DFT results

AgCuGa2Te2Se2 [C2]; HSE; theoretical band gap: 1.19 eV
YGeAsO₆ [P3̄1c]; r²SCAN; theoretical band gap: 4.83 eV
Al₄Ru₃Fe₃Si₆ [P4̄n2]; HSE; theoretical band gap: 1.19 eV
Zn₂MgO₃ [Imm2]; G0W0 with spin-orbit coupling; theoretical band gap: 3.83 eV [experiment: Zn2MgO3 (alloy, P63mc): band gap = 3.99 eV (film, optical transmission)]
HgP₂ [P6₃/mmc]; G0W0 with spin-orbit coupling; theoretical band gap: 0.75 eV
ThNd₇B₄₈ [P4/mmm]; r²SCAN (remark: 4f levels left out); theoretical band gap: 0.00 eV
V₂TiO₆ [P4₂/mnm]; r²SCAN+U; theoretical band gap: 0.75 eV
Ga₂BeGeN₄ [I4̄2m]; HSE; theoretical band gap: 3.85 eV
MgGeB₂O₆ [R3̄]; HSE; theoretical band gap: 6.60 eV
ZnCdCuLuTe₄ [R3m]; r²SCAN+rVV10; theoretical band gap: 0.71 eV
Mg₃GeTe [R3m]; HSE; theoretical band gap: 1.13 eV
GdSbSiO₆ [P312]; HSE; theoretical band gap: 5.81 eV
Si₃As₄ [P2₁/m]; r²SCAN; theoretical band gap: 1.43 eV
Al₂Au₂SrBa₂O₅ [I4/mmm]; G0W0 with spin-orbit coupling; theoretical band gap: 1.66 eV
YScO₄ [Cm]; HSE; theoretical band gap: 5.50 eV
Sn₃Ge₄Si [C2]; r²SCAN+rVV10; theoretical band gap: 0.25 eV